YScCu6 (P4/mmm) by revTPSS → volume 14.6 Å^3/atom
trigonal O6RuSrTe (P312), -2.4% uniaxial strain along [0001] by MACE-MPA-0+D3(BJ) (machine-learned potential) → volume 14.2 Å^3/atom
β-WB (Cmcm), -1.2% uniaxial strain along [010] by r2SCAN-L → volume 10.4 Å^3/atom [measured: unstrained WB (I41/amd): volume 10.27 Å³/atom (diffraction)]
orthorhombic AsBiCdSn (I2_12_12_1) by r²SCAN → volume 32.9 Å^3/atom